Task: estimate the r²SCAN result for monoclinic AlGa₂P₂N [Cm, monoclinic].
Answer: average volume per atom 16.8 Å3/atom

Q: What does r2SCAN+rVV10 give for rhombohedral Pb₂TlKBr₆ [R3, rhombohedral]?
A: The average volume per atom is 37.4 Å3/atom.

Task: estimate the r2SCANh result for orthorhombic FeLiF₄ [Cmmm, orthorhombic] (+1.6% uniaxial strain parallel to [100]).
Answer: average volume per atom 10.8 Å3/atom

Q: What does r²SCAN give for tetragonal Zn₅MgNi [P4/mmm, tetragonal]?
A: The average volume per atom is 15.1 Å3/atom.

Task: estimate the SevenNet-0 (machine-learned potential) result for RuRh4Al5 [P4/mmm].
Answer: average volume per atom 13.6 Å3/atom

Q: What does PBEsol give for Ag2VPO6 [C2/m]?
A: The average volume per atom is 12.2 Å3/atom.
Measurements on it find a volume of 12.33 Å³/atom (diffraction).

Q: What does SevenNet-l3i5 (machine-learned potential) give for trigonal ordered Zn₀.₅Hg₀.₅Te [P3m1, trigonal] ((112̄0) biaxial strain, ε = +1.5%)?
A: The average volume per atom is 33.7 Å3/atom.

Task: estimate the r2SCAN+SOC result for cubic Tl₂PdCl₆ [Fm3̄m, cubic].
Answer: average volume per atom 26.2 Å3/atom

Q: What does r²SCAN give for orthorhombic Al₂GaP₃ [Imm2, orthorhombic] (-2% uniaxial strain parallel to [100])?
A: The average volume per atom is 20.2 Å3/atom.

Task: estimate the PBEsol result for monoclinic Cd₂Ca₃Sb₄ [C2/m, monoclinic].
Answer: average volume per atom 27.3 Å3/atom

Task: estimate the HSE06 result for hexagonal aluminium antimonide [P6₃/mmc, hexagonal].
Answer: average volume per atom 23.1 Å3/atom
Measurements on AlSb (F-43m) find a volume of 28.86 Å³/atom (diffraction).

Task: estimate the MACE-MPA-0+D3(BJ) (machine-learned potential) result for SbSeI [C2/m].
Answer: average volume per atom 31.3 Å3/atom
Measurements on SbSeI (Pnma) find a volume of 31.15 Å³/atom (diffraction).

Task: estimate the PBEsol result for tetragonal YCaNO [P4/mmm, tetragonal].
Answer: average volume per atom 14.0 Å3/atom

Task: estimate the r2SCAN+D4 result for orthorhombic MgK₂BrClI₂ [Immm, orthorhombic].
Answer: average volume per atom 33.3 Å3/atom

Task: estimate the MS-PBEl result for tetragonal Al₂Cu₂Pd₂TiNb [P4̄m2, tetragonal].
Answer: average volume per atom 14.6 Å3/atom

Task: estimate the TM result for hexagonal RuIrGe [P6̄2m, hexagonal].
Answer: average volume per atom 14.4 Å3/atom